crystal  symmetry  case  functional  remark  top zone-centre optical mode [cm^-1]  expt.
Ti4Fe  I4/m  -  MACE-MPA-0 (machine-learned potential)  without LO-TO splitting  227  -
trigonal SiC  P3m1, trigonal  under uniaxial strain of -1.5% in the [11-20] direction  non-SCC DFTB (tight binding)  without LO-TO splitting  829  unstrained SiC (3C (zinc blende), F-43m): highest zone-centre phonon = 797.5 cm⁻¹ (292 K, FTIR reflectance)
tetragonal TiNbMoZn  P4mm, tetragonal  uniaxially strained by -3% along [001], zero transverse strain  HSE  without LO-TO splitting  303  -
hexagonal TiNb2AlC2  P63/mmc, hexagonal  -  PET-MAD-S 1.6 (machine-learned potential)  without LO-TO splitting  669  -
monoclinic ordered PbSnSeS0.5Te0.5  Cm, monoclinic  (001) in-plane biaxial strain of +3%  r²SCAN  doubtful: the cells may differ in a second way, such as a distortion that only some of them made, so their differences needn't come from the stated change; without LO-TO splitting  174  -
WPdPt  Cmcm  -  PET-MAD-S 1.6 (machine-learned potential)  without LO-TO splitting  239  -
YPt2Ge2  I4/mmm  -  HSE  without LO-TO splitting  277  -
tetragonal NaCuZnSnSe4  I-4, tetragonal  -  PET-MAD-S 1.6 (machine-learned potential)  without LO-TO splitting  224  -